First-principles data

[r2SCAN] Heusler ScCo2Sn: V/N = 15.0 Å³/atom; vs observed: volume 14.81 Å³/atom (diffraction)
[r2SCAN] CrFeGe in P4/nmm, no spin: V/N = 12.4 Å³/atom
[r2SCAN] Ca2MoCu intermetallic in P2/m: V/N = 27.4 Å³/atom
[r2SCAN] CaV4CoInSi in Pmma: V/N = 17.1 Å³/atom